Calculated properties

We ran vdW-DF-cx on ZnAl$_2$O$_4$ spinel and found that its bulk modulus B is 200 GPa. Experimentally, it has a bulk modulus of 207 GPa (gahnite, spinel, 298 K, isothermal, K' fixed at 4, high-pressure X-ray diffraction).
We ran B3LYP on skutterudite LaRu$_4$Sb$_{12}$ and found that its bulk modulus B is 93 GPa. As measured, it has a bulk modulus of 98 GPa (filled skutterudite).
When LiGaO2 (space group Pna21) is calculated with rVV10, the bulk modulus B is 90 GPa.
When monoclinic InNbO$_4$ is calculated with r2SCAN, Reuss's bound at 300 K, the bulk modulus B is 177 GPa. When it is measured, the bulk modulus is 179 GPa (wolframite).
We ran r2SCAN0 on wurtzite ZnO (space group P63mc) and found that its bulk modulus B is 159 GPa. Experiment gives it a bulk modulus of 144 GPa (wurtzite (B4), ultrasonic pulse technique).
When paraelectric SbSI (space group No. 62) is calculated with PBEsol, Reuss's bound, as under hydrostatic pressure, the bulk modulus B is 17 GPa.
When AuGa2 (space group Fm-3m) is calculated with vdW-DF-cx, the bulk modulus B is 80 GPa.
We ran r2SCAN+rVV10 on cubic Na$_2$S and found that its bulk modulus B is 32 GPa. Measurements on it find a bulk modulus of 49.4 GPa (antifluorite, isothermal, literature value used as model input).
We ran RPBE on corundum-type Cr$_2$O$_3$ and found that its bulk modulus B is 192 GPa. When Cr2O3 (R-3c) is measured, the bulk modulus is 238 GPa (corundum type, Birch-Murnaghan fit, K' fixed at 4).
We ran PET-OMat, Reuss's bound at 300 K, on a structure that the potential relaxed and DFT didn't on euclase (BeAlSiO$_4$(OH)) and found that its bulk modulus B is 137 GPa. When it is measured, the bulk modulus is 159 GPa (euclase, single crystal, isothermal, pressure derivative assumed 4, static compression).
When hexagonal TiB$_2$ is calculated with r2SCAN, Reuss's bound at 300 K, the bulk modulus B is 248 GPa. Measurements on TiB2 (P6/mmm) find a bulk modulus of 246 GPa (ceramic, average over several tests, plate impact tests).
We ran PET-OMAD, Reuss's bound at 300 K, on a structure that the potential relaxed and DFT didn't on sylvanite (AgAuTe$_4$) and found that its bulk modulus B is 32 GPa. When it is measured, the bulk modulus is 41.1 GPa (low-pressure monoclinic P2/c, single crystal, 300 K, high-pressure XRD).
We ran r2SCAN0 on Cu3SbSe4 (space group I-42m) and found that its bulk modulus B is 64 GPa.
When LiLuF4 (space group I41/a) is calculated with r2SCAN, Reuss's bound at 300 K, the bulk modulus B is 86 GPa. As measured, it has a bulk modulus of 85 GPa (scheelite, 298 K, Birch-Murnaghan fit, synchrotron powder XRD).
We ran RPBE on corundum-type V2O3 (space group R-3c) and found that its bulk modulus B is 191 GPa. Experimentally, it has a bulk modulus of 167.82 GPa (α-Al2O3 type (trigonal), single crystal, 298 K, isothermal, Hill average, ultrasonic pulse).
When θ-CuAl$_2$ is calculated with PET-MAD, Reuss's bound at 300 K, on a structure that the potential relaxed and DFT didn't, the bulk modulus B is 106 GPa. Measurements on CuAl2 (I4/mcm) find a bulk modulus of 113.4 GPa (4.2 K, ultrasonic pulse-echo).
When β-HfB$_2$O$_5$ is calculated with vdW-DF-cx, the bulk modulus B is 232 GPa. In experiments on it, the bulk modulus is 223 GPa (single crystal, synchrotron single-crystal X-ray diffraction in a diamond anvil cell).
When rhombohedral B$_4$C (space group No. 166) is calculated with rev-vdW-DF2, the bulk modulus B is 228 GPa. Experimentally, it has a bulk modulus of 241 GPa (polycrystal, 295 K, ultrasonic pulse-echo overlap).
We ran BLYP on Ca$_2$CuO$_3$ (space group No. 71) and found that its bulk modulus B is 105 GPa.
We ran revPBE on chalcopyrite CuAlS$_2$ and found that its bulk modulus B is 74 GPa. When CuAlS2 (I-42d) is measured, the bulk modulus is 94 GPa (chalcopyrite).
When LiH (space group Fm-3m) is calculated with BEEF-vdW, the bulk modulus B is 36 GPa. Experiment gives it a bulk modulus of 32.35 GPa (298 K, adiabatic).
When tetragonal zircon BiVO$_4$ (space group No. 141) is calculated with revTPSS, the bulk modulus B is 117 GPa. In experiments on BiVO4 (C2/c), the bulk modulus is 150 GPa.
We ran PBEsol on CaB$_6$ (space group No. 221) and found that its bulk modulus B is 154 GPa. In experiments on CaB6 (Pm-3m), the bulk modulus is 170 GPa (powder, synchrotron XRD in a diamond anvil cell at room temperature).
When monazite LaPO$_4$ is calculated with vdW-DF3-opt2, the bulk modulus B is 115 GPa. As measured, it has a bulk modulus of 99 GPa (monazite).